According to DFT-PBEsol, FeCo7 [P4/mmm] has a formation energy of 0.02 eV/atom.
At the DFT-PBEsol level, tetragonal Ga$_2$AlNAs$_2$ [I-4m2] shows a formation energy of -0.19 eV/atom.
At the DFT-PBEsol level, tetragonal Ba$_2$ZrTiO$_6$ [P4/mmm] (uniaxial strain ε = +1.5% along [110]) shows a computed E$_g$ of 1.78 eV. As measured, unstrained Ba2ZrTiO6 (alloy, Pm-3m) has a band gap of 3.3 eV (diffuse reflectance).
According to DFT (LDA), yavapaiite-type BaMoP$_2$O$_8$ has a total magnetic moment per atom of 0.17 μB per atom.
At the DFT-PBE level, orthorhombic SnSO$_5$ [Pnma] shows a CBM effective mass of 0.31 m0.
At the DFT-r2SCAN level, monoclinic Ti$_7$TaSiC$_3$ [Cm] (under +4.5% shear between [001] and [010]) shows an average DOS within approximately ±0.4 eV of the Fermi level of 0.647 states/eV per atom.
According to DFT-PBEsol, Cu2O [Pn-3m] (-1% uniaxial strain along [110]) has a CBM effective mass of 0.94 m0. As measured, unstrained Cu2O (cuprite, Pn-3m) has an electron mass of 0.99 m_e.
According to DFT-PBEsol, Hf2Ti2CrC5 [R-3m] (+2% biaxial strain in the (0001) plane) (remark: doubtful) has an average DOS within approximately ±0.2 eV of the Fermi level of 0.314 states/eV per atom.